Simulation summary

Fe3AlGe2 (space group P6/mmm) was studied in PET-OMat-S (machine-learned potential), where its volume per atom equals 14.4 Å^3/atom.

W2TiS6 (space group P-6m2) was studied in GFN1-xTB (tight binding) (remark: doubtful: it relaxed to a cell whose proportions differ from the given one's by over 8%), where its volume per atom equals 17.3 Å^3/atom.

Within DFT-r2SCAN, CuNi2In2 (space group P-3m1) is found to have a volume per atom of 15.8 Å^3/atom.

SbOBr (antimonyl bromide) (space group P4/nmm) ((001) in-plane biaxial strain of +3%) was studied in rev-vdW-DF2, where its volume per atom equals 20.4 Å^3/atom.

ScAu6Bi (space group P4/mmm) was studied in DFT-PBEsol, where its volume per atom equals 18.8 Å^3/atom.

Within PET-OMat-S (machine-learned potential), TaMnNi5Rh (space group Pmmm) (+0.8% uniaxial strain along [010]) is found to have a volume per atom of 12.3 Å^3/atom.

Within MACE-MPA-0 (machine-learned potential), Cu3Co (space group Immm) is found to have a volume per atom of 11.8 Å^3/atom.

Within DFT-HSE06, Ba4PtAu (space group C2/m) is found to have a volume per atom of 48.8 Å^3/atom.

ZnS (zinc(II) sulfide) (space group P3m1) ((10-10) in-plane biaxial strain of -2%) was studied in Stillinger-Weber (force field), where its volume per atom equals 19.5 Å^3/atom. Measurements on unstrained ZnS (8-layer polytype, P63mc) find a volume of 19.71 Å³/atom (diffraction).

TiZr2S5Se (space group Cm) was studied in rev-vdW-DF2, where its volume per atom equals 21.7 Å^3/atom.

Mo7Ni (space group P2/m) was studied in MACE-MPA-0 (machine-learned potential), where its volume per atom equals 15.1 Å^3/atom.

MgAg2ZrSe4 (space group I-4) ((001) in-plane biaxial strain of +3.6%) was studied in CHGNet 0.3.0+D3(BJ) (machine-learned potential), where its volume per atom equals 27.1 Å^3/atom.

Within MACE-MPA-0 (machine-learned potential), MoWRu6Ge8 (space group R3) is found to have a volume per atom of 14.7 Å^3/atom.

Within DFT-PBEsol, Y6O3N2 (space group C2/m) is found to have a volume per atom of 15.3 Å^3/atom.

Within DFT-PBEsol, Pd2NiSn4 (space group C2/m) is found to have a volume per atom of 19.7 Å^3/atom.

K4OBr2 (space group I4/mmm) (uniaxial strain ∥ [110]: +3%) was studied in PET-MAD-S 1.6 (machine-learned potential), where its volume per atom equals 31.8 Å^3/atom. As measured, unstrained K4OBr2 (I4/mmm) has a volume of 31.25 Å³/atom (diffraction).

Within DFT-PBEsol, ScTa5 (space group P-62m) (at p = 1 GPa) is found to have a volume per atom of 18.5 Å^3/atom.

Within vdW-DF2, H5NCl2 (space group Imm2) is found to have a volume per atom of 14.4 Å^3/atom.

Gd4SnPTe2 (space group Cmmm) (ordered, space group P2/m, 62% unlike pairs) was studied in DFT-r2SCAN, where its volume per atom equals 28.6 Å^3/atom.

Ge3Si3C4 (space group R3m) (at p = 4 GPa) was studied in r2SCAN+rVV10, where its volume per atom equals 12.5 Å^3/atom.

Y5AgSe8 (space group I-4) was studied in DFT-PBEsol, where its volume per atom equals 22.5 Å^3/atom.

CGa4Br6O (space group R3m) (at 1 GPa) was studied in r2SCAN+D4, where its volume per atom equals 27.2 Å^3/atom.

Within DFT-HSE06, 3R-LaCuO2 ((11-20) in-plane biaxial strain of +3%) is found to have a volume per atom of 18.7 Å^3/atom. Experimentally, unstrained LaCuO2 (R-3m) has a volume of 18.10 Å³/atom (diffraction).

Within DFT-PBEsol, alpha-quartz SiO2 (space group P3221) is found to have a volume per atom of 12.8 Å^3/atom. In experiments on SiO2 (P3221), the volume is 12.55 Å³/atom (diffraction).